Q: What does GGA-PBEsol give for YGa2AlN4 (space group P-42m)?
A: The theoretical smallest direct gap is 2.180 eV.

Q: What does PBE+D3(BJ) give for BiSb3S2Te4 (space group Cm) ([100] axis strained uniaxially by +1.6%)?
A: The energy relative to the unstrained cell is 0.725 meV/atom and the uniaxial stress, positive in tension is 0.506 GPa.

Q: What does GGA-PBEsol give for Pb2HgSn2Te5 (space group P4mm)?
A: The density of states within about 0.2 eV of the Fermi level is 0.311 states/eV per atom.

Q: What does GGA-PBEsol give for Ge2WO5 (space group C2/m) (remark: doubtful)?
A: The mean electron mass is 0.93 electron masses.

Q: What does GGA-PBEsol give for ferroelectric orthorhombic ZrO2?
A: The lattice constant a is 5.258 Å, the lattice constant b is 5.054 Å, the lattice constant c is 5.073 Å, the density is 6.071 g/cm³, the mean distance to the nearest neighbour is 2.068 Å and the shortest distance from Zr to its first shell of neighbours is 2.037 Å.
In the lab, it shows a = 5.26, b = 5.068, c = 5.077 Å (diffraction, on the paper's own axes). In the lab, ZrO2 (monoclinic, P21/c) shows a density of 5.65 g/cm³.

Task: estimate the EAM (force field) result for PtNiCu3 (space group R3m) (+1% (0001) biaxial strain).
Answer: volume 12.3 Å³ per atom

Task: estimate the DFT-LDA result for Sc2InAlO6 (space group R3) (+1% (0001) biaxial strain).
Answer: mean electron mass 0.50 electron masses

Q: What does HSE06@PBE give for KInP2S7 (space group C2) (+3% (010) biaxial strain, out-of-plane dimension fixed)?
A: The theoretical smallest direct gap is 3.079 eV.

Task: estimate the r2SCAN meta-GGA result for Ti2IrPdSi4 (space group Pm) ([010] axis strained uniaxially by +1.5%).
Answer: theoretical band gap 0.00 eV

Task: estimate the GGA-PBE result for Pb4Zn2SeTe5 (space group Pm) (-0.8% biaxial strain in the (010) plane).
Answer: lattice constant a 7.711 Å, lattice constant b 4.479 Å, lattice constant c 12.24 Å, density 6.790 g/cm³, mean distance to the nearest neighbour 2.845 Å and shortest distance from Zn to its first shell of neighbours 2.588 Å

Task: estimate the GGA-PBEsol result for CSi3 (space group P-4m2).
Answer: volume 14.6 Å³ per atom

Q: What does r2SCAN meta-GGA give for wurtzite GaSb?
A: The theoretical band gap is 0.39 eV.
Experimentally, GaSb (P63mc) has a band gap of 0.84 eV (nanostructure, monochromated valence EELS onset).

Task: estimate the GGA-PBEsol result for CrMoN2 (space group Pmm2).
Answer: longest distance from N to its first shell of neighbours 2.117 Å

Task: estimate the DFT-LDA result for ferroelectric LiTaO3 (space group R3c) ([11-20] axis strained uniaxially by -1%) (remark: doubtful).
Answer: hole mass (harmonic mean over directions) 2.224 m_e

Q: What does PET-MAD-S 1.6 (machine-learned potential) give for B7N4P3 (space group R3m) (+1.5% biaxial strain in the (0001) plane)?
A: The energy relative to the unstrained cell is 5.986 meV/atom and the mean in-plane stress, positive in tension is 7.447 GPa.

Task: estimate the SevenNet-l3i5 (machine-learned potential) result for SrPbNb2O6 (space group P4/mmm) (+2% (001) biaxial strain).
Answer: volume 14.2 Å³ per atom

Task: estimate the r2SCAN meta-GGA result for Ga3Al3As5Sb (space group P3m1) (+2% (0001) biaxial strain) (remark: without LO-TO splitting).
Answer: top optical phonon 374 cm⁻¹

Q: What does r2SCAN meta-GGA give for Ca2CdMn2O7 (space group Cmcm)?
A: The net moment is 0.50 μB per atom.

Q: What does GGA-PBEsol give for InGaZnO4 (space group R3m) (ε = -1.5% along [0001], all other strain components zero) (remark: doubtful)?
A: The hole mass (harmonic mean over directions) is 1.048 m_e.

Q: What does GGA-PBEsol give for rhodplumsite (Rh3Pb2S2) (+2% (0001) biaxial strain)?
A: The density of states within about 0.2 eV of the Fermi level is 0.589 states/eV per atom, the energy relative to the unstrained cell is 8.766 meV/atom and the mean in-plane stress, positive in tension is 3.522 GPa.

Task: estimate the GGA-PBEsol result for HfZr3TiN5 (space group Cm).
Answer: shortest distance from N to its first shell of neighbours 2.165 Å and longest distance from N to its first shell of neighbours 2.330 Å

Q: What does PBE+D3(BJ)-ATM+SOC give for a nanosheet of GeSSe (+2% equibiaxial in-plane strain)?
A: The energy relative to the unstrained cell is 8.912 meV/atom and the mean in-plane stress, positive in tension is 1.914 N/m.

Q: What does DFT-LDA give for Cs2CdPbI6 (space group Fm-3m)?
A: The mean electron mass is 0.19 electron masses.

Q: What does optB88-vdW give for In2GaAlO6 (space group P-6m2) ([0001] axis strained uniaxially by +0.8%)?
A: The mean electron mass is 0.24 electron masses.

Q: What does SCAN give for alpha′-CoFe (at 7.5 gigapascals)?
A: The density of states within about 0.2 eV of the Fermi level is 0.414 states/eV per atom, the spin polarisation near the Fermi level is -32.61 % and the largest spin moment on one atom is 2.963 μB.
Experiment gives CoFe (Pm-3m) at ambient pressure an ordered moment of 2.9 μB (for Fe).

Task: estimate the GGA-PBEsol result for a nanosheet of PbSnO2 (uniaxial Δa/a0 = -0.75%, with a the shortest lattice vector) (remark: doubtful).
Answer: ionization potential 5.74 eV

Task: estimate the r2SCAN meta-GGA result for a nanosheet of MnFeI4 (remark: not the ground state).
Answer: density of states at the Fermi level 0.893 states/eV per atom, spin polarisation near the Fermi level -100 % and largest spin moment on one atom 4.494 μB

Q: What does GGA-PBE give for PdCo (space group P3m1)?
A: The net moment is 1.07 μB per atom.
When PdCo (alloy, Fm-3m) is measured, the saturation moment per atom is 1.165 μB (magnetic induction).

Task: estimate the MACE-MPA-0 (machine-learned potential) result for InGe2SbTe5 (space group P3m1) (remark: doubtful: it includes the strain energy of another functional's geometry).
Answer: energy of formation -0.17 eV per atom

Task: estimate the HSE06@PBE result for tetragonal HfO2 (-2.4% (001) biaxial strain).
Answer: theoretical smallest direct gap 6.579 eV
In the lab, unstrained HfO2 (phase not stated) shows a smallest direct gap of 5.9 eV.

Task: estimate the GGA-PBEsol result for Rh2O3 (space group R-3c) (+1% biaxial strain in the (0001) plane).
Answer: hole mass (harmonic mean over directions) 1.953 m_e, energy relative to the unstrained cell 2.013 meV/atom and mean in-plane stress, positive in tension 3.055 GPa

Task: estimate the GGA-PBE result for W3Mn (space group Pm-3n) (remark: doubtful).
Answer: volume 14.8 Å³ per atom